Resistivity at 300 K, by material and method

europium-intercalated graphite (EuC6)
- calculated, GGA-PBEsol: 37 μΩ cm
- experiment: 50 μΩ cm (stage-1 graphite intercalation compound, in the basal plane, 298 K)

NaTl-type LiAl
- calculated, GGA-PBEsol: 35.23 μΩ cm
- calculated, r²SCAN: 39.29 μΩ cm
- experiment: 27 μΩ cm (295 K)
- experiment: 10 μΩ cm (NaTl type, approximate value)
- experiment: 21 μΩ cm (295 K)

B20-type RhGe
- calculated, GGA-PBEsol: 65.54 μΩ cm
- experiment: 150 μΩ cm (300 K)

AlB2-type ZrB2 (P6/mmm)
- calculated, r²SCAN: 5.171 μΩ cm
- calculated, phonons alone in r2SCAN, at 300 K: 5.16 μΩ cm
- calculated, GGA-PBEsol: 4.815 μΩ cm
- experiment: 9.2 μΩ cm (298 K)
- experiment: 9 μΩ cm (C32, 293 K)

Na (Im-3m)
- calculated, r²SCAN: 3.01 μΩ cm
- calculated, GGA-PBEsol: 3.594 μΩ cm
- experiment: 4.75 μΩ cm (bcc)

Ti5Si3 (P63/mcm)
- calculated, r²SCAN: 46 μΩ cm
- calculated, phonons alone in r2SCAN, at 300 K: 46.46 μΩ cm
- experiment: 50 μΩ cm (hexagonal, 293 K)
- experiment: 55 μΩ cm (298 K)
- experiment: 54.9 μΩ cm

Ca3Ir4Ge4 (I-43m)
- calculated, the Boltzmann equation for a metal (on r2SCAN's electron-phonon coupling, with PBEsol's spin-orbit correction): 195.1 μΩ cm
- calculated, PBEsol+SOC: 190 μΩ cm
- calculated, r²SCAN: 180 μΩ cm
- experiment: 400 μΩ cm (polycrystal, 300 K, four-probe)

calcium-intercalated graphite (CaC6)
- calculated, r²SCAN: 18 μΩ cm
- calculated, GGA-PBEsol: 18.55 μΩ cm
- experiment: 46 μΩ cm (in the basal plane, 300 K, dc four-probe)

delafossite CoPdO2
- calculated, r²SCAN: 4.859 μΩ cm
- calculated, GGA-PBEsol: 4.426 μΩ cm
- experiment: 3.05 μΩ cm (in the basal plane, 295 K, ion-beam-patterned bars)
- experiment: 3.1 μΩ cm (delafossite 3R, in the basal plane, 295 K, four-wire transport on focused-ion-beam-patterned crystal)

AlB2-type HfB2
- calculated, GGA-PBEsol: 4.739 μΩ cm
- calculated, PBEsol+SOC: 5.3 μΩ cm
- calculated, the Boltzmann equation for a metal (on r2SCAN's electron-phonon coupling, with PBEsol's spin-orbit correction): 5.58 μΩ cm
- calculated, r²SCAN: 4.987 μΩ cm
- experiment: 10 μΩ cm
- experiment: 11 μΩ cm
- experiment: 9 μΩ cm (hexagonal)

hexagonal antiperovskite NaBa3N
- calculated, r²SCAN: 38.03 μΩ cm
- experiment: 240 μΩ cm (293 K, ideal resistivity)

delta-TiH2 (Fm-3m)
- calculated, GGA-PBEsol: 67.86 μΩ cm
- experiment: 71 μΩ cm (polycrystal, 298 K, AC impedance at 10 Hz)

D019 Ti3Al
- calculated, GGA-PBEsol: 53.7 μΩ cm
- calculated, r²SCAN: 51 μΩ cm
- experiment: 210 μΩ cm

C40 TaSi2
- calculated, PBEsol+SOC: 33 μΩ cm
- calculated, GGA-PBEsol: 31.77 μΩ cm
- calculated, r²SCAN: 29.91 μΩ cm
- experiment: 46.1 μΩ cm (293 K)

fcc Rh
- calculated, phonons alone in r2SCAN, at 300 K: 4.58 μΩ cm
- calculated, r²SCAN: 4.58 μΩ cm
- experiment: 4.51 μΩ cm (fcc, 293 K)

ZrSi2 (Cmcm)
- calculated, GGA-PBEsol: 15.72 μΩ cm
- calculated, phonons alone in r2SCAN, at 300 K: 17.06 μΩ cm
- calculated, r²SCAN: 16.9 μΩ cm
- experiment: 35 μΩ cm (295 K)